First-principles data

crystal & symmetry & system & method & remark & ionization potential [eV] & experiment \\
\hline
beta-Si3N4(0001) slab & - & 7.3 Å film & PBE0@PBE & - & 7.07 & - \\
zinc-blende Si0.5Ge0.5(110) slab & No. 216 & 15.7 Å film, hydrogen-capped & DFT-LDA & - & 4.51 & - \\
AgGaO2(11-20) slab & No. 156 & 9.4 Å film & DFT (PBE) & - & 5.94 & - \\
WS2 & - & neutral W vacancy in a sheet, 36-atom cell & DFT (PBE) & - & 5.63 & - \\
PbPTe3 & R-3 & sheet, 2 layers & rSCAN & - & 5.34 & - \\
Lu2O3 & P-3m1 & (0001) surface, 16.9 Å film & DFT (PBEsol) & - & 6.69 & - \\
ordered In0.25Al0.25Ga0.5P(010) slab & No. 8 & 9.9 Å film & DFT (PBEsol) & - & 5.48 & - \\
2H-WTe2 & P63/mmc & sheet, 3 layers & rVV10 & - & 4.77 & - \\
In3Al3P3Sb2As(10-10) slab & No. 157 & 12.6 Å film & r2SCAN meta-GGA & - & 4.87 & - \\
CuI & No. 156 & 2D slab, 4 layers & PBE+D3(BJ) & doubtful & 4.73 & CuI (F-43m): ionisation energy = 6 eV (photoemission threshold) \\
HfS3 & No. 11 & 2D slab, 3 layers & r2SCAN+D3(BJ) & - & 6.20 & - \\
B4 ZnO(10-10) slab & - & 11.4 Å film & HSE06@PBE & - & 7.35 & ionisation energy = 8 eV ((10-10) face) \\